Simulation summary

1. C15 ZrCo2 [Fd-3m], spins ferromagnetic: WC DOS within ~0.2 eV of EF 1.308 states/eV per atom, max. atomic spin moment ms 0.000 μB
2. CoCu [I4_1/amd, no. 141]: EAM (force field) bulk modulus B 145 GPa
3. Cd3SeTe2 [P3m1, no. 156]: PBEsol+D3(BJ) volume 31 Å3/atom
4. magnesium chromite (MgCr2O4) [Cmc2_1, no. 36], uniaxial [001] strain of -1%: DFT (PBE) computed Eg^dir 1.540 eV; vs measured: MgCr2O4 (Fd-3m): band gap 2.98 eV (nanostructure)
5. CoNi4B2Si [I4/mcm, no. 140]: DFT (PBE) ΔEf -0.3 eV atom⁻¹
6. LaNd3Zr4O14 [R-3m, no. 166]: CHGNet 0.3.0 (machine-learned potential) volume 14 Å3/atom
7. Ba2SbTaO6 [P4/mmm, no. 123]: LAK (remark: doubtful: it includes the strain energy of another functional's geometry) ΔEf -2.7 eV atom⁻¹
8. RbAgI2 [P-3m1], at 1 GPa: DFT (PBEsol) volume 34 Å3/atom
9. RuMoN2 [R-3m, no. 166], pressure: 8 GPa: r2SCAN meta-GGA a-axis lattice constant 3.165 Å, lattice parameter c 13.37 Å, density 9.668 g cm⁻³, mean distance to the closest neighbouring atom 2.132 Å, shortest bond length from Ru to its first coordination sphere 2.123 Å, maximum first-shell Ru–neighbour separation r_max 2.123 Å
10. NiCu2Al [Cmmm, no. 65], -1.5% equibiaxial strain in (010): EAM (force field) (remark: doubtful: it relaxed to a cell whose proportions differ from the given one's by over 8%) E_strain 1.233 meV/atom, average in-plane stress (σxx + σyy)/2 (tensile > 0) -1.122 GPa
11. ThO2 [Fm-3m], +2% biaxial strain in the (001) plane, other dimensions held: PBEsol+D3(BJ)-ATM computed Eg^dir 4.402 eV; vs measured: unstrained ThO2 (fluorite (cubic), Fm-3m): band gap 5.4 eV (single crystal, spectroscopic ellipsometry)
12. TiV2W3N6 [Imm2], +3% uniaxial strain along [001]: r2SCAN meta-GGA maximum first-shell W–neighbour separation r_max 2.179 Å, mean lateral strain ε_lat -0.541 %
13. BaCaSn2O6 [P4/mmm, no. 123]: DFT-LDA (remark: without LO-TO splitting) ω_max(Γ) 820 cm⁻¹
14. PdNi2 [Immm, no. 71], magnetic moments reversed on every other (010) plane: DFT (PBE) max. atomic spin moment ms 0.356 μB, total energy minus that of the run with ferromagnetic starting moments 69.66 meV per Ni atom
15. cubic LaAlO3 [Pm-3m], +1.5% biaxial strain in the (001) plane: MACE-MPA-0+D3(BJ) (machine-learned potential) E_strain 5.598 meV/atom, average in-plane stress (σxx + σyy)/2 (tensile > 0) 5.351 GPa
16. ZrSnSSe3 [P3m1, no. 156]: HSE06@PBE computed Eg^dir 1.753 eV